LiClF4 (I-4)
functional: r²SCAN
mass density: 2.27 g/cm³
formation energy ΔEcp relative to the most competing phases: 51 meV/atom
cohesive energy of the solid: 2.49 eV/atom

Mg15OsBr6Cl26 (C2/m)
functional: HSE06
calculated band gap: 3.8 eV

Co3CdN(100) (Pm-3m)
functional: r²SCAN
surface energy γ: 1.5 J/m2

HfNi10ZnGa8 (I4/m)
functional: r²SCAN
shear modulus G: 53 GPa
Young's modulus: 143 GPa

Mg23ZnSb4As4N8 (P4/mmm)
functional: a search for surface states (r²SCAN)
remark: may differ on a face or cut of like energy; a learned potential puts a cut that couldn't be used 0.21 J/m² lower
calculated extent of unoccupied surface states into the band gap: 0.34 eV
calculated extent of occupied surface states into the band gap: 0.33 eV
calculated part of the energy gap Eg taken up by surface states: 0.67 eV

Y3Ni4 (Cmcm), H_i defect
functional: r²SCAN
binding energy of a single interstitial H atom: 0.55 eV
lattice volume expansion due to a single hydrogen interstitial: 2.2 Å^3
change in total cell magnetisation on addition of one hydrogen atom: 0.00 Bohr magnetons

Ti3NbVO11 (P2_1/m)
functional: r²SCAN+rVV10
magnetization M: 0.0 Bohr magnetons per atom

spinel Ni2CoS4
functional: r²SCAN
ΔEf: -0.5 eV/atom

Co2TcO4(OH)3 (R-3)
functional: r²SCAN+U+rVV10
volume per atom: 11 A^3/atom

NiV2O6(20-1) (C2/m)
functional: HSE06, as a correction to r²SCAN+U+rVV10
ionization potential from the HSE06 hybrid functional: 9.91 eV
electron affinity (EA) from the HSE06 hybrid functional: 6.37 eV

RbGaH3 (P2_1/c), V_Ga (q = 0) defect
functional: r²SCAN
net magnetic moment of the vacancy supercell relative to the pristine supercell: 1 Bohr magnetons

NiP2 (Pnnm)
functional: r²SCAN
volume per atom: 14 A^3/atom
measured: NiP2 (C2/c): volume 14.59 Å³/atom (diffraction)

Mo12FeSi3 (Pmmm)
functional: r²SCAN
calculated band gap: 0.0 eV

Cu5O5N(001) (P-1)
functional: r²SCAN+U+rVV10
surface energy γ: 0.1 J/m2

Au3TaSe4 (P-43m)
functional: HSE06 with spin-orbit coupling
minimum direct gap minus fundamental gap from HSE06 with spin-orbit coupling: 0.25 eV
HSE06 band gap reduction due to spin-orbit coupling: 0.01 eV

Ba8Nb7O24 (P3m1)
functional: r²SCAN
mass density: 6.27 g/cm³
formation energy ΔEcp relative to the most competing phases: 32 meV/atom
cohesive energy of the solid: 6.46 eV/atom
Fermi-level density of states: 0.13 per eV per atom

Th2Co2In (P4/mbm)
functional: PBEsol
shear modulus G: 38 GPa
Young's modulus: 103 GPa

Zr12Sn2TaMoO32 (Fmm2)
functional: r²SCAN
volume per atom: 11 A^3/atom

Ru8CuAl (P2/m)
functional: r²SCAN
ΔEf: -0.1 eV/atom

Ca8Y4Cu3O6N6 (Immm)
functional: r²SCAN
ΔEf: -2.1 eV/atom

Ba2ZnS3(013) (Pnma)
functional: r²SCAN
surface energy γ: 0.4 J/m2

Pb2BiTe4(0001) (R-3m)
functional: r²SCAN+rVV10
surface energy γ: 0.2 J/m2

BaAl2Te4 (Fddd)
functional: HSE06
calculated Eg (direct): 2.43 eV
bandgap calculated with spin–orbit coupling (SOC): 2.20 eV

LaWB4 (Pbam), (110) surface
functional: r²SCAN+rVV10
surface energy γ: 2.4 J/m2